mBJ run on LiP5 (Pna21), silicon at the phosphorus position (SiP) (site 5 of 5), 1 of 20 replaced (remark: doubtful) finished: calculated widest gap near the Fermi level = 0.881 eV, calculated gap between filled and empty levels = 0.881 eV
PBE0@PBE run on ZnO (Immm), neutral missing oxygen atom (VO), biaxial ε∥ = -1% on (110), 32 atoms/cell finished: calculated widest gap near the Fermi level = 2.736 eV, calculated gap between filled and empty levels = 2.736 eV [lab value: undoped ZnO (P63mc): band gap = 3.37 eV (powder, 10 K, photoluminescence)]
PBE0 run on TiSiO4 (F-43m) finished: calculated widest gap near the Fermi level = 6.636 eV, calculated gap between filled and empty levels = 6.636 eV
GGA-PBE run on SnGeSiN4 (Pm) finished: calculated widest gap near the Fermi level = 1.438 eV, calculated gap between filled and empty levels = 1.438 eV
GGA-PBE run on K2NaCl3 (P-3m1), neutral missing sodium atom (VNa), biaxial ε∥ = -1.2% in (0001) ({111} in cubic indices), 24 atoms/cell finished: calculated widest gap near the Fermi level = 5.095 eV, calculated gap between filled and empty levels = 0.000 eV
r2SCAN+rVV10 run on Zr2SiGeO8 (I-4) finished: calculated widest gap near the Fermi level = 4.714 eV, calculated gap between filled and empty levels = 4.714 eV
LDA run on 2H-SiC (P63mc), (0001) biaxial strain, ε∥ = +1.5% finished: calculated widest gap near the Fermi level = 2.337 eV, calculated gap between filled and empty levels = 2.337 eV [lab value: unstrained SiC (2H, P63mc): band gap = 3.2 eV]
GGA-PBE run on HfSiC2 (P3m1) finished: calculated widest gap near the Fermi level = 0.938 eV, calculated gap between filled and empty levels = 0.938 eV
GGA-PBEsol run on Al4PSb3 (Pmm2), germanium at the phosphorus position (GeP), biaxial ε∥ = +2% on (001), doping level 1/4 finished: calculated widest gap near the Fermi level = 0.528 eV, calculated gap between filled and empty levels = 0.000 eV
HSE run on CsLi3S2 (P-3m1) finished: calculated widest gap near the Fermi level = 3.578 eV, calculated gap between filled and empty levels = 3.578 eV
HSE06@PBE run on ZnSiN2 (P3m1), neutral silicon self-interstitial (Si_{i}), 36-atom supercell finished: calculated widest gap near the Fermi level = 1.747 eV, calculated gap between filled and empty levels = 1.747 eV
LDA run on NaPF6 (R-3) finished: calculated widest gap near the Fermi level = 7.065 eV, calculated gap between filled and empty levels = 7.065 eV
r²SCAN run on ZnAl6SiN8 (Pm) finished: calculated widest gap near the Fermi level = 4.103 eV, calculated gap between filled and empty levels = 4.103 eV
r²SCAN run on Ga2Al2P3As (Cm), germanium at the arsenic position (GeAs), 1 of 4 replaced finished: calculated widest gap near the Fermi level = 1.325 eV, calculated gap between filled and empty levels = 0.000 eV
r²SCAN run on Sb4SeTe5 (Cm), silicon at the antimony position (SiSb) (site 3 of 4), dopant: Si, 25% finished: calculated widest gap near the Fermi level = 0.412 eV, calculated gap between filled and empty levels = 0.000 eV
GGA-PBE run on TiSnO4 (I-4m2), Ga substituting for Sn, 1 in 5 finished: calculated widest gap near the Fermi level = 2.591 eV, calculated gap between filled and empty levels = 0.000 eV
PBE+D3 run on RbKBrI (P4/mmm), barium at the rubidium position (BaRb), dopant: Ba, 25% finished: calculated widest gap near the Fermi level = 3.554 eV, calculated gap between filled and empty levels = 0.000 eV
HSE06@PBE run on aphthitalite (K3NaS2O8), cesium at the potassium position (CsK) (20-fold site), 1 of 9 replaced finished: calculated widest gap near the Fermi level = 7.317 eV, calculated gap between filled and empty levels = 7.317 eV
HSE run on cubic Ag2O finished: calculated widest gap near the Fermi level = 1.387 eV, calculated gap between filled and empty levels = 1.387 eV [lab value: band gap = 1.2 eV (300 K)]
r2SCAN+D3(BJ)-ATM run on CaSO4 (Pmn21), neutral Ca vacancy, 24-atom cell finished: calculated widest gap near the Fermi level = 6.527 eV, calculated gap between filled and empty levels = 0.000 eV
B3LYP run on In3GaAs4 (R3m) finished: calculated widest gap near the Fermi level = 0.508 eV, calculated gap between filled and empty levels = 0.508 eV [lab value: In3GaAs4 (alloy, F-43m): band gap = 0.57 eV (13 K, photoluminescence)]
PBE+D3(BJ) run on 2H epsilon-GaSe, silicon at the gallium position (SiGa) (site 2 of 2), biaxial ε∥ = +1% on (0001), doping level 1/16 finished: calculated widest gap near the Fermi level = 0.370 eV, calculated gap between filled and empty levels = 0.000 eV [lab value: undoped GaSe (hexagonal layered, P-6m2): band gap = 2.01 eV (300 K, photoluminescence)]
PBEsol+D3(BJ) run on Al4In7GaN12 (P3m1), neutral missing aluminum atom (VAl) (site 1 of 2), 24-atom supercell finished: calculated widest gap near the Fermi level = 0.247 eV, calculated gap between filled and empty levels = 0.000 eV
r²SCAN run on Ga2Al3Sb5 (C2), silicon at the gallium position (SiGa), 1 of 6 replaced finished: calculated widest gap near the Fermi level = 1.086 eV, calculated gap between filled and empty levels = 0.000 eV
rSCAN run on CdZn4S5 (Cm), neutral Zn vacancy (site 4 of 4), 30-atom cell (remark: doubtful: the moment doesn't fit the electron count, so bands are partly filled on this k-mesh) finished: calculated widest gap near the Fermi level = 1.990 eV, calculated gap between filled and empty levels = 0.000 eV [lab value: CdZn4S5 (alloy, F-43m): band gap = 3.25 eV (film, 190 nm, optical absorption)]
GGA-PBEsol run on Mg3CdO4 (Pm-3m), neutral Mg vacancy, 32-atom cell finished: calculated widest gap near the Fermi level = 1.642 eV, calculated gap between filled and empty levels = 0.000 eV
PBE0 run on In3As2Sb (I-4m2) finished: calculated widest gap near the Fermi level = 1.014 eV, calculated gap between filled and empty levels = 1.014 eV
HSE run on Ga2AlP3 (P3m1) finished: calculated widest gap near the Fermi level = 2.226 eV, calculated gap between filled and empty levels = 2.226 eV
HSE run on H4CoO2Cl2 (C2/m), tellurium at the chlorine position (TeCl), dopant: Te, 12.5% (remark: doubtful) finished: calculated widest gap near the Fermi level = 1.609 eV
PBE0@PBE run on beta-Si3N4 (P63/m) finished: calculated widest gap near the Fermi level = 6.480 eV, calculated gap between filled and empty levels = 6.480 eV [lab value: Si3N4 (amorphous): band gap = 5.0 eV (stoichiometric)]
GGA-PBEsol run on MgMn4O6 (P-1), neutral missing oxygen atom (VO) (site 3 of 3), 33-atom supercell finished: calculated widest gap near the Fermi level = 0.346 eV, calculated gap between filled and empty levels = 0.346 eV
HSE run on hexagonal La2O3 (P-3m1) finished: calculated widest gap near the Fermi level = 5.195 eV, calculated gap between filled and empty levels = 5.195 eV [lab value: band gap = 5.4 eV (single crystal, optical absorption edge)]